First-principles data

| Formula | Symmetry | System | lab value | Theory | Remark | Result |
|---|---|---|---|---|---|---|
| In2GaAlAs3P | Cm | - | - | DFT-HSE06 | - | calculated band gap Eg 1.26 eV |
| trigonal Sc3Te2Se | No. 164 | - | - | MACE-MPA-0 (machine-learned potential) | without LO-TO splitting | highest optical phonon frequency at Γ 201 cm^-1 |
| zinc-blende CdS | F-43m | +2% uniaxial strain along [110] | - | DFT-r2SCAN | - | strain energy per atom 1.405 meV atom⁻¹; σ (uniaxial, tension positive) 0.946 GPa |
| YGaN2 | P-4m2 | -0.5% uniaxial strain along [100] | - | DFT (LDA) | - | calculated band gap Eg 0.43 eV |
| tetragonal BaSrCuO2Se | No. 139 | +1.5% biaxial strain in the (001) plane, other dimensions held | - | r2SCAN+SOC | - | average DOS within approximately ±0.4 eV of the Fermi level 0.337 states/eV per atom; strain energy per atom 5.785 meV atom⁻¹; average in-plane stress (tensile positive) 3.000 GPa |
| rhombohedral ordered Cd0.4Mg0.6S0.6Se0.4 | No. 160 | - | - | PET-MAD-S 1.6 (machine-learned potential) | - | atomic volume 25.1 A^3/atom |
| YZr4O9 | P1 | at 2.5 GPa | - | DFT-r2SCAN | - | longest O–neighbour distance in the first coordination sphere 2.711 angstrom; change in cell volume -1.233 % |
| cubic ScIn3 | No. 225 | - | - | DFT (LDA) | - | calculated band gap Eg 0.00 eV |
| Ca2PdH4 | I4/mmm | - | - | WC | - | E_f -0.60 eV/atom |
| trigonal MgCd2S2Te | No. 156 | at 6 GPa | - | HISS | - | calculated band gap Eg 1.37 eV |
| orthorhombic ordered Sn0.5Si0.5PbO4 | No. 65 | - | - | PET-OMAD-S (machine-learned potential) | - | Hill-averaged shear modulus GH 68.87 GPa; Hill-averaged Young's modulus 182.2 GPa; Voigt-Reuss-Hill Poisson ratio ν_VRH 0.322; longitudinal sound velocity vl (polycrystalline) 5.740 km s⁻¹; transverse wave speed cT in a polycrystalline solid 2.938 km s⁻¹; θD from elastic constants 428.6 K |
| tetragonal HfPd6Zn | No. 123 | - | - | DFT-r2SCAN | - | lowest ω_opt(Γ) (< 0 if imaginary) 98.13 cm^-1 |
| rhombohedral H3SBr | No. 160 | +1.5% uniaxial strain along [1-100] | - | BEEF-vdW | doubtful: it relaxed to a cell whose proportions differ from the given one's by over 8% | lowest ω_opt(Γ) (< 0 if imaginary) 91.67 cm^-1 |
| monoclinic Ca2V2O7 | No. 12 | - | Ca2V2O7 (P-1): band gap 2.67 eV (powder, UV-visible absorption edge) | DFT-HSE06 | - | calculated direct band gap 4.935 eV |
| orthorhombic ordered Hg0.25Zn0.75Se0.25S0.75 | No. 25 | - | - | RS-DDH | - | calculated band gap Eg 2.18 eV |
| rhombohedral RhPd | No. 166 | - | - | DFT-r2SCAN | - | atomic volume 14.3 A^3/atom |